Computed values

| Crystal | Space group | Case | Functional | Remark | Result | experimental value |
|---|---|---|---|---|---|---|
| Ag5SeTe2 | C2/c | (001) biaxial strain, ε = -1.2% | DFT (LDA) | doubtful: the average over energy may be far from the value at the Fermi level itself, and can even change the other way | D(E) averaged from about 0.4 eV below to about 0.4 eV above EF 0.356 states/eV per atom | - |
| AlH6K2Li | Fm-3m | - | DSH | - | energy at which optical absorption first reaches 10 per micrometre 7.157 eV; optical reflectivity at a wavelength of 589 nm 7.388 %; 589 nm refractive index 1.746; 589 nm extinction coefficient 0.000; 193 nm refractive index 2.293; 193 nm extinction coefficient 0.019 | - |
| C5Nb2WZr2 | R-3m | - | PET-OMAD-S (machine-learned potential) | - | E_form -0.65 eV per atom | - |
| BiSb3SeTe5 | - | sheet, +4% uniaxial strain in its plane, at right angles to a shortest lattice vector, other dimensions held | HSE06@PBE | - | theoretical band-gap energy 0.92 eV | - |
| SrPtCu4 | P-6m2 | - | DFT-r2SCAN | - | cell volume per atom 16.4 A^3/atom | - |
| TaNbC2 | P-6m2 | at 10 GPa | WC | - | D(E) averaged from about 0.2 eV below to about 0.2 eV above EF 0.396 states/eV per atom; ⟨vF⟩ 4.497 10⁵ m/s | - |
| Co4FeGa3 | R-3m | (0001) biaxial strain, ε = -2% | DFT-PBEsol | - | theoretical band-gap energy 0.00 eV | - |
| AsLa4Te7 | P-4m2 | - | DFT-HSE06 | - | theoretical band-gap energy 0.00 eV | - |
| BaMnO4Pb | I4mm | - | vdW-DF | doubtful: it includes the strain energy of another functional's geometry | E_form -2.16 eV per atom | - |
| BBaGaO4 | Pnma | - | DFT-r2SCAN | - | cell volume per atom 12.5 A^3/atom | - |
| B20 FeSi | - | (110) biaxial strain, ε = -3% | mBJ | - | theoretical Eg (direct) 0.325 eV | unstrained FeSi (P213): smallest direct gap 0.08 eV (single crystal, 4.2 K, infrared reflectivity and THz spectroscopy) |
| HfZr2Rh3 | Immm | -1.5% biaxial strain in the (001) plane | DFT (LDA) | - | D(E) averaged from about 0.2 eV below to about 0.2 eV above EF 0.409 states/eV per atom | - |
| CaHf2O6Sr | P4/mmm | - | PBE0@PBE | - | theoretical band-gap energy 6.28 eV | - |
| AsRuSe | P2_1 | - | r2SCAN-L | - | theoretical Eg (direct) 1.131 eV | - |
| CuHfLiSn4Zr | Pmm2 | - | MACE-MPA-0 (machine-learned potential) | - | E_form -0.31 eV per atom | - |
| AuO8P3 | C2/m | - | DFT-r2SCAN | doubtful: two programs disagree under PBEsol | avg. NN distance rNN 1.571 angstrom; unit-cell edge length c 8.351 angstrom; ⟨dNN⟩ (Au site, 2-fold coordination) 2.014 angstrom | - |
| Zr2CrAg | P4/mmm | on the lattice of Zr2MoAg | N12 | - | theoretical band-gap energy 0.00 eV | - |
| InS3Sc | Cmc2_1 | - | HSE06+D3(BJ) | - | theoretical Eg (direct) 2.810 eV; median of the optical transition energies 6.235 eV | - |
| AlCa4Ni4 | C2/m | (010) biaxial strain, ε = +0.75% | DFT-HSE06 | - | cell volume per atom 20.9 A^3/atom | - |
| β-OPb | - | [010] axis strained uniaxially by +1% | r2SCAN+rVV10 | - | theoretical Eg (direct) 2.668 eV | unstrained OPb (P4/nmm): smallest direct gap 2.84 eV (300 K, optical absorption) |
| CaCo2In8Sr | Pmm2 | - | DFT-PBEsol | - | cell volume per atom 22.1 A^3/atom | - |
| O6Ru2V | P-42_1m | - | DFT-r2SCAN | - | volumetric mass density 6.362 g/cm^3; avg. NN distance rNN 1.921 angstrom; length of lattice vector a 4.576 angstrom; unit-cell edge length c 8.701 angstrom | - |
| O8TiZr3 | Pmm2 | - | MACE-MPA-0 (machine-learned potential) | - | E_form -3.36 eV per atom | - |
| Cd4S3Se | Pmc21 | - | PET-OMat-S (machine-learned potential) | - | ΔE relative to the Pmn21 configuration 0.318 meV atom⁻¹ | - |